Compound, Symmetry, System, lab value, Method, Remark, Volume [Å³ per atom]
Ta2Mo2S7Te, P3m1, -, -, r²SCAN+D3(BJ), -, 19.5
Mg7Ga, P-6m2, -, -, hybrid DFT (HSE06), -, 21.6
Cu2In, C2/m, -, -, DFT-PBEsol, -, 14.8
NbCo2Sn, Fm-3m, -, volume 14.56 Å³/atom (diffraction), SCAN, -, 14.6
Fe4Pt3Ni, Pmmm, -, -, SCAN, -, 12.9
C7H5NO5, P-1, -0.75% biaxial strain in the (001) plane, "unstrained C7H5NO5 (P-1): volume 9.91 Å³/atom (120 K, diffraction)", r²SCAN+D3(BJ), -, 9.5
Sn4PbCdSe6, C2/m, -, -, MS-B86bl, -, 27.2
NbW2Mo8, C2/m, +2.4% biaxial strain in the (001) plane, -, DFT-PBEsol, -, 15.9
Sr2Zn2As3, C2/m, -1.2% (001) biaxial strain, "unstrained Sr2Zn2As3 (C2/m): volume 23.86 Å³/atom (173 K, diffraction)", N12, -, 22.8
C2HgN2, I-42d, -, volume 20.64 Å³/atom (diffraction), rev-vdW-DF2, doubtful: it relaxed to a cell whose proportions differ from the given one's by over 8%, 21.6
C3H5NTe2, P-1, -, -, r²SCAN+D3(BJ), -, 15.1
magnesium metagermanate, P4mm, -, "MgGeO3 (C2/c): volume 10.88 Å³/atom (293 K, diffraction)", SevenNet-l3i5+D3(BJ) (machine-learned potential), -, 11.5
magnesium titanium trioxide, R-3c, -, MgTiO3 (R-3): volume 10.25 Å³/atom (diffraction), DFT-PBEsol, -, 10.2
MgIn5O8, F-43m, -, -, DFT (r2SCAN), -, 13.6
ZrCoSi, Pnma, +1.2% (010) biaxial strain, -, DFT (r2SCAN), -, 14.8
Ce2FeNiN, P4/mmm, -, -, rMS-RPBEl, -, 17.1
diindium trisulfide, R-3c, -, volume 21.83 Å³/atom (diffraction), DFT (r2SCAN), -, 22.3
Hg2Cd3Se4Te, Imm2, -2% biaxial strain in the (100) plane, -, DFT (r2SCAN), -, 29.8
Co4ZnIn3, P4/mmm, -, -, DFT (r2SCAN), -, 13.9
perfluoromethane phase II, -, +1% (001) biaxial strain, unstrained CF4 (C2/c): volume 13.28 Å³/atom (diffraction), r²SCAN+D3(BJ), -, 12.8
BaSrMnZn2As2O2, I4mm, +0.5% (001) biaxial strain, -, DFT (r2SCAN), -, 18.7
C6Cl4O2, P21/c, +0.75% biaxial strain in the (001) plane, "unstrained C6Cl4O2 (P21/c): volume 17.01 Å³/atom (100 K, diffraction)", r²SCAN+D3(BJ), -, 16.7
SnGeSi10, P3m1, -, -, SevenNet-0 (machine-learned potential), -, 21.6
Rh3Zn2Sb, P-3m1, -, -, PET-MAD-S 1.6 (machine-learned potential), -, 14.4
CaMg, Pm-3m, -, -, DFT (r2SCAN), doubtful, 31.3
C6H8N10O10, P-1, -, "volume 10.11 Å³/atom (173 K, diffraction)", r²SCAN+D3(BJ), -, 9.8
Fe4CoPd2Ni, I4/mmm, -, -, DFT (LDA), -, 11.6
Ag9Zn, Pmmm, -, -, DFT (r2SCAN), -, 17.0
C22H12N2O2S, P-1, 1 GPa, "C22H12N2O2S (P-1) at ambient pressure: volume 10.21 Å³/atom (173 K, diffraction)", rVV10, -, 9.3
Ti3Sn, Pm-3m, -1.6% (001) biaxial strain, -, DFT-PBEsol, -, 17.3
BaGa2B2O7, Cmcm, -, volume 12.36 Å³/atom (diffraction), MACE-MPA-0 (machine-learned potential), -, 13.0
AgAlHfSe4, I-4, -, -, DFT-PBEsol, -, 26.6